Hf3Se5Te, free-standing 2D crystal, uniaxial ε = -1.6% along the shortest lattice translation
functional: HSE06@PBE
theoretical E_gap: 1.04 eV

ordered W0.75Mo0.25O3 (#75), (001) plane strained biaxially by -3%
functional: r2SCAN+rVV10
theoretical E_gap: 1.39 eV

MnNiAl (#194), -1% axial strain in the [1-100] direction
functional: GGA-PBE
theoretical E_gap: 0.00 eV

CoAgAl (#156)
functional: PBE+D2
theoretical E_gap: 0.00 eV

Sn2BiTaO6 (#25)
functional: r2SCAN+rVV10
theoretical E_gap: 1.84 eV

InGaO3 (#148), -0.8% axial strain in the [0001] direction
functional: HSE06+D3(BJ)
theoretical E_gap: 3.46 eV
lab value: unstrained InGaO3 (β-Ga2O3 type, C2/m): band gap = 3.3 eV (approximate)

ZnSn3O4 (#99), constrained to the CdSn3O4 lattice
functional: HSE06@PBE
theoretical E_gap: 1.73 eV

GeGa2S4 (#166), at 2 gigapascals
functional: LDA
theoretical E_gap: 0.00 eV

AlBNAs (#187)
functional: PBEsol0
remark: doubtful: the run may have ended in a false, metastable or unconverged electronic or spin state
theoretical E_gap: 0.00 eV

ordered RbBr0.5I0.5 (#123), constrained to the Cs2BrI lattice
functional: HSE
theoretical E_gap: 4.72 eV

TaNb2AsO10 (#6)
functional: HSE06@PBE
theoretical E_gap: 1.86 eV

scandium oxysulfide (#139), constrained to the Sc2O2Se lattice
functional: LDA (VWN)
theoretical E_gap: 1.52 eV

ZrMoCN (#164)
functional: GGA-PBEsol
theoretical E_gap: 0.00 eV

cubic tungstic oxide
functional: GGA-PBEsol
theoretical E_gap: 0.54 eV
lab value: WO3 (monoclinic): band gap = 2.6 eV (approximate value)

wurtzite zinc(II) sulfide
functional: GW (G0W0 from PBE)
theoretical E_gap: 3.44 eV
lab value: band gap = 3.91 eV (2H, 2 K, gap at Gamma)

zinc-blende aluminum arsenide (#216), -3% axial strain along [111] at fixed cross-section
functional: HSE06@PBE
theoretical E_gap: 1.90 eV
lab value: unstrained AlAs (zinc blende, F-43m): band gap = 2.1 eV (photoresponse of surface barrier contact)

Ni2CoAl (P3m1), at 2.5 GPa
functional: SCAN
theoretical E_gap: 0.00 eV

In2O2Te (#139)
functional: GGA-PBE
theoretical E_gap: 0.00 eV

6H-germanium carbide, initial symmetry P63mc
functional: PBE+D3(BJ)
theoretical E_gap: 2.11 eV

CsTlF3 (#225)
functional: HSE06@PBE
theoretical E_gap: 3.26 eV

Si3Ge2Sn (P3m1), +2.25% uniaxial strain along [1-100]
functional: GGA-PBE
remark: doubtful: so small a gap may close between the k-points
theoretical E_gap: 0.05 eV

Al2GaAs3 (#119), (110) plane strained biaxially by +1%
functional: HSE06@PBE
theoretical E_gap: 1.91 eV

TiSiN2O (#4), (001) plane strained biaxially by +1.5%
functional: PW91
theoretical E_gap: 2.34 eV

Hg2ZnTe3 (#5)
functional: GGA-PBE
theoretical E_gap: 0.62 eV

ordered In0.5Sc0.5N (#156)
functional: HSE
theoretical E_gap: 2.37 eV

HfZrTi2Se8 (C222)
functional: r2SCAN+rVV10
theoretical E_gap: 0.00 eV

Ge2SbAsTe5 (#156), (0001) plane strained biaxially by +0.8%
functional: HSE06@PBE
remark: doubtful: the step to a band edge, which was taken from another method's bands, may not hold here
theoretical E_gap: 0.35 eV

Hf2AuCuSi4 (#115), (110) plane strained biaxially by +0.8%
functional: GGA-PBEsol
theoretical E_gap: 0.00 eV

SnZrSe4 (#82), (001) plane strained biaxially by +3%
functional: r²SCAN
theoretical E_gap: 1.28 eV

scandium mononitride (#186), constrained to the InN lattice
functional: HSE
theoretical E_gap: 4.07 eV
lab value: unstrained ScN (Fm-3m): band gap = 0.9 eV

lanthanum ditelluride (#59)
functional: r2SCAN+D3(BJ)
theoretical E_gap: 0.00 eV

LaLuSi2O7 (#5)
functional: HSE06@PBE
theoretical E_gap: 6.70 eV